formula  space group  system  theory  calculated band gap [eV]  experiment
HfSiCSn  R3m  -  r2SCAN+rVV10  0.00  -
Ba4Nb2O9  P63/m  +1.6% biaxial strain in the (0001) plane  optB88-vdW  3.61  -
W4S7Se  P3m1  +0.8% biaxial strain in the (0001) plane  PBE+D3(BJ)  0.71  -
LuYOsAg  F-43m  -  PBEsol  0.00  -
Pt4GeSi3  Pm  +2% uniaxial strain along [100]  SCAN  0.00  -
Hg3Zn3STe5  P3m1  -  HSE06  0.26  -
NiAs-type CrSb  P63/mmc  started as Pnma  r²SCAN  0.00  band gap = 0 eV (metallic, no gap)
Ga3As2Sb  I-4m2  on the lattice of Al3As2Sb  HSE03  0.63  -